When CdZnO2 (space group Pmc21) is calculated with LAK, the computed direct gap E_g,dir is 0.607 eV.

When orthorhombic ordered In₀.₅Ga₀.₅As (space group Aem2, no. 39) (-1.5% strain along [001], no Poisson relaxation) is calculated with PBE0, the computed direct gap E_g,dir is 1.535 eV. In the lab, unstrained In0.5Ga0.5As (alloy, F-43m) shows a band gap of 0.81 eV.

We ran HSE06 hybrid DFT on hexagonal InTe (space group P6₃/mmc, no. 194) and found that its computed direct gap E_g,dir is 0.904 eV. Experiment gives InTe (P63/mmc) a band gap of 1.8 eV (film, 2 layers, scanning tunnelling spectroscopy).

We ran HSE06@PBE on monoclinic ordered Cd₀.₂₅Zn₀.₇₅O (space group Pm, no. 6) and found that its computed direct gap E_g,dir is 1.955 eV. In the lab, Cd0.25Zn0.75O (alloy, P63mc) shows a band gap of 2.46 eV (film, near-band-edge luminescence).

When rhombohedral Sn₃PtS₈ (space group R3̄m, no. 166) is calculated with HSE06 hybrid DFT, the computed direct gap E_g,dir is 1.941 eV.

We ran DFT (PBE) on trigonal Y₂MgSe₄ (space group P3m1, no. 156) (under 1.5 GPa pressure) and found that its computed direct gap E_g,dir is 0.672 eV.

When Zn3SeTe2 (space group P3m1) is calculated with HSE06@PBE, the computed direct gap E_g,dir is 1.324 eV.

We ran HSE06@PBE on hexagonal NaNbS₂ (space group P6₃/mmc, no. 194) (+1.5% biaxial strain parallel to (101̄0)) and found that its computed direct gap E_g,dir is 1.718 eV.

We ran DFT-LDA on cubic Na₂MoO₄ (space group Fd3̄m, no. 227) and found that its computed direct gap E_g,dir is 4.387 eV. When it is measured, the optical gap is 4.57 eV (absorption edge from [F(R)hv]^2 plot, UV-Vis diffuse reflectance).

When cubic ordered AlSb₀.₂₅As₀.₇₅ (space group P4̄3m, no. 215) (lattice fixed to that of Ga₄SbAs₃) is calculated with r2SCAN+D3(BJ), the computed direct gap E_g,dir is 1.059 eV.

We ran PBE0@PBE on cubic CsCdCl3 (space group Pm-3m) (+2% biaxial strain in the (001) plane) and found that its computed direct gap E_g,dir is 4.377 eV. Experimentally, unstrained CsCdCl3 (P63/mmc) has an optical gap of 4.75 eV (optical absorption).

We ran DFT (PBEsol) on Pb3ZrSn2O9 (space group Cmmm) and found that its computed direct gap E_g,dir is 2.595 eV.

When Li2NbBiO6 (space group R3) is calculated with HSE06 hybrid DFT, the computed direct gap E_g,dir is 2.926 eV.

When wurtzite CdSe (space group P63mc) is calculated with GW (G0W0@PBE), the computed direct gap E_g,dir is 1.159 eV. In experiments on CdSe (P63mc), the band gap is 1.74 eV (300 K).

We ran HSE06@PBE on rhombohedral ordered Mg₀.₅Hg₀.₅Te (space group R3m, no. 160) and found that its computed direct gap E_g,dir is 0.998 eV.

When columbite TiO₂ is calculated with GLLB-SC, the computed direct gap E_g,dir is 4.754 eV. Experiment gives TiO2 (anatase, I41/amd) a smallest direct gap of 3.5 eV.

When monoclinic Rb₃Ge₃Br₂ClI₆ (space group Cm, no. 8) (-1.5% biaxial strain parallel to (001)) is calculated with HSE06@PBE, the computed direct gap E_g,dir is 0.998 eV.

We ran PBEsol0 on zinc-blende ZnSe (space group F-43m) and found that its computed direct gap E_g,dir is 2.519 eV. As measured, ZnSe (F-43m) has a band gap of 2.7 eV (p-type).

We ran HSE06@PBE on orthorhombic ordered InP₀.₇₅As₀.₂₅ (space group Amm2, no. 38) and found that its computed direct gap E_g,dir is 1.017 eV.

We ran PBE0@PBE on α-cristobalite SiO₂ and found that its computed direct gap E_g,dir is 8.028 eV. Measurements on SiO2 (P42/mnm) find an optical gap of 8.75 eV (single crystal, 290 K, optical absorption threshold).

When monoclinic ordered MoTe₀.₇₅S₁.₂₅ (space group Cm, no. 8) (-0.5% biaxial strain parallel to (100)) is calculated with HSE06@PBE, the computed direct gap E_g,dir is 1.365 eV.

When Ta2O5 (space group Cmmm) (+2.25% biaxial strain in the (001) plane, other dimensions held) is calculated with WC, the computed direct gap E_g,dir is 2.746 eV. Measurements on unstrained Ta2O5 (Amm2) find a band gap of 4.0 eV (powder, diffuse reflectance).

We ran r2SCAN0 on vacancy-ordered double perovskite Rb₂SnCl₆ and found that its computed direct gap E_g,dir is 4.902 eV. Experiment gives it an optical gap of 4.42 eV (powder, diffuse reflectance).

When hawleyite (CdS) is calculated with GW (G0W0@LDA), the computed direct gap E_g,dir is 1.997 eV. Measurements on it find a band gap of 2.4 eV (sphalerite).